ThAs2 (P4/nmm): calculated and measured properties

### Lattice constant a
| source | value | notes |
|---|---|---|
| r2SCAN | 4.106 Å | calculated |
| measured | 4.086 Å | diffraction |
| measured | 4.09 Å | Fe2As type |

### Volume
| source | value | notes |
|---|---|---|
| PBEsol | 23.3 Å³/atom | calculated |
| PET-OMat-S (machine-learned potential) | 24.27 Å³/atom | calculated |
| PBE | 24.23 Å³/atom | calculated |
| MACE-MPA-0 (machine-learned potential) | 24.16 Å³/atom | calculated |
| BLYP | 25.93 Å³/atom | calculated |
| LDA | 22.88 Å³/atom | calculated |
| r2SCAN+rVV10 | 23.94 Å³/atom | calculated |
| r2SCAN | 24.21 Å³/atom | calculated |
| r2SCAN+SOC | 24.21 Å³/atom | calculated |
| measured | 23.86 Å³/atom | diffraction |

### Lattice constant c
| source | value | notes |
|---|---|---|
| r2SCAN | 8.624 Å | calculated |
| measured | 8.575 Å | diffraction |